TcH3C2O2Cl2 (P-1): calculated and measured properties

### Volume
| source | value | notes |
|---|---|---|
| measured | 13.77 Å³/atom | 100 K, diffraction |
| r2SCAN+rVV10 | 13.37 Å³/atom | calculated |